cubic EuF2
functional: DFT (r2SCAN)
single-crystal elastic constant C33: 124 GPa
single-crystal elastic constant C44: 31.3 GPa
single-crystal elastic constant C66: 31.3 GPa
measured: C44 = 29.9 GPa (fluorite, single crystal, 300 K, ultrasonic)

Ni3V2O8 in Cmce
functional: DFT (PBEsol)
single-crystal elastic constant C33: 234 GPa
single-crystal elastic constant C44: 60.7 GPa
single-crystal elastic constant C66: 65.0 GPa

half-Heusler YNiSb
functional: r²SCAN+D3
heat of formation: -1.01 eV atom⁻¹

Ag in Fm-3m
functional: optB88-vdW
lattice constant a: 4.134 angstrom
measured: a = 4.09 Å (fcc, in calcined multiphase oxide composite powder, XRD Rietveld refinement)

NaCrSi2O6 in C2/c
functional: RPBE
single-crystal elastic constant C33: 258 GPa
single-crystal elastic constant C44: 66.0 GPa
single-crystal elastic constant C66: 83.7 GPa

C15 ZrFe2 in Fd-3m
functional: RPBE
orientation-averaged shear modulus G: 72.2 GPa
isotropic Young's modulus: 184 GPa
effective isotropic Poisson ratio: 0.272
single-crystal elastic constant C11: 212 GPa
single-crystal elastic constant C12: 95.5 GPa
single-crystal elastic constant C13: 95.5 GPa
measured: shear modulus = 75.6 GPa (C15 Laves, polycrystal, corrected for porosity, ultrasonic pulse-echo), Young's modulus = 186 GPa (polycrystal, sound velocities), Poisson's ratio = 0.26 (polycrystal, derived from the sound-velocity E and G of Okada et al.)

Os2Si3 in Pbcn
functional: DFT (PBE)
lattice parameter c: 5.621 angstrom
measured: a = 11.094, b = 8.927, c = 5.551 Å (diffraction, on the paper's own axes)

3R-ZrCl2 in R3m
functional: r²SCANh
V/N: 22.5 A^3/atom
measured: volume = 21.33 Å³/atom (diffraction)

KCl
functional: LAK
heat of formation: -2.33 eV atom⁻¹
measured: formation enthalpy = -437 kJ/mol (298 K)

CrOCl in Pmmn
functional: vdW-DF3-opt2
orientation-averaged shear modulus G: 31.0 GPa
isotropic Young's modulus: 75.9 GPa
effective isotropic Poisson ratio: 0.223
single-crystal elastic constant C11: 148 GPa
single-crystal elastic constant C12: 28.1 GPa
single-crystal elastic constant C13: 16.3 GPa

Y2C electride in R-3m
functional: r²SCAN+D4
net spin moment: 0.10 μ_B/atom

Na2MnGe2Se6 in I4/mcm, r2SCAN+rVV10 optimized structure
functional: HISS
computed minimum direct band gap: 2.79 eV

Sr3Cu2Sc2O5S2 in I4/mmm
functional: revTPSS
heat of formation: -2.45 eV atom⁻¹

corundum-type Mg4Ta2O9 in P-3c1
functional: DFT (LDA)
lattice constant a: 5.104 angstrom
lattice parameter c: 13.863 angstrom
measured: a = 5.17, c = 14.143 Å (Nb2Mn4O9 type)

rhombohedral Bi2Te3 in R-3m
functional: optB86b-vdW, Reuss's bound, as under hydrostatic pressure
bulk modulus: 27 GPa
measured: bulk modulus = 32.5 GPa (alpha, rhombohedral tetradymite)

D024 TiPd3 in P6_3/mmc
functional: revPBE+D3
lattice constant a: 5.441 angstrom
lattice parameter c: 8.884 angstrom
measured: a = 5.49 Å (hP16)

Rh2TiSn in I4/mmm
functional: r²SCAN+rVV10
V/N: 15.4 A^3/atom

AuSe in C2/m
functional: PBE+D3
lattice constant a: 7.800 angstrom
unit cell dimension b: 3.743 angstrom
lattice parameter c: 6.477 angstrom
beta: 108.94 deg
measured: a = 8.363 Å (powder X-ray diffraction, on the paper's own axes)

antifluorite Be2B
functional: PBE0
heat of formation: 0.11 eV atom⁻¹
measured: formation enthalpy = -16.7 kcal/mol (298 K)

rubidium-intercalated graphite (RbC8)
functional: DFT (PBE)
heat of formation: -0.04 eV atom⁻¹
measured: formation enthalpy = -47.8 kJ/mol, or -0.055 eV/atom

orthorhombic Bi2S3
functional: HSE06, corrected for spin-orbit coupling
heat of formation: -0.23 eV atom⁻¹
measured: formation enthalpy = -143.2 kJ/mol

chalcopyrite AgFeSe2
functional: vdW-DF-cx
heat of formation: -0.08 eV atom⁻¹

calcite-type FeBO3 in R-3c
functional: HSEsol
remark: the highest of several in any direction
zone-centre longitudinal optic mode frequency: 1408 cm⁻¹

Nd3Ga3Ge2O10S3 in P-62c
functional: DFT (PBEsol)
heat of formation: -2.17 eV atom⁻¹

mohite (Cu2SnS3)
functional: OFR2
computed band gap: 0.00 eV

hexagonal YAlO3 in P63/mmc
functional: MS2
lattice constant a: 3.453 angstrom
lattice parameter c: 11.353 angstrom
measured: a = 3.68, c = 10.52 Å ((1,0)-type)

spinel Yb2CdS4
functional: DFT (PBE)
remark: in its own antiferromagnetic order
net spin moment: 0.00 μ_B/atom

YbPO4 in I4_1/amd
functional: rev-vdW-DF2
lattice constant a: 6.861 angstrom
lattice parameter c: 6.033 angstrom
measured: a = 6.809, c = 5.964 Å (xenotime)

avicennite (Tl2O3)
functional: HSE06+D3
lattice constant a: 10.464 angstrom
measured: a = 10.59 Å (D5_3 (bixbyite type), diffraction)

Bi2O2Se in I4/mmm
functional: revPBE
lattice constant a: 3.950 angstrom
lattice parameter c: 12.524 angstrom
measured: a = 3.88, c = 12.16 Å (tetragonal layered)

α-TiPt
functional: BLYP
lattice constant a: 4.711 angstrom
unit cell dimension b: 2.811 angstrom
lattice parameter c: 4.955 angstrom
measured: a = 4.55 Å (powder, X-ray diffraction, on the paper's own axes)

alpha-Bi2O2(SeO3) in Aem2
functional: HSEsol
high-frequency dielectric constant ε∞: 4.45